- LaLu2NbO7 (Cmcm): GGA-PBEsol atomic volume 13.0 A^3/atom
- stibnite Sb2S3 (#62): PET-MAD-S 1.6+D3(BJ) (machine-learned potential) atomic volume 24.5 A^3/atom; vs measured: volume 24.25 Å³/atom (173 K, diffraction)
- Cl1 F5 Rb3 Rh1 (#8): PET-MAD-S 1.6 (machine-learned potential) atomic volume 23.1 A^3/atom
- Ag1 Cu2 O4 (#74): r2SCAN meta-GGA atomic volume 12.7 A^3/atom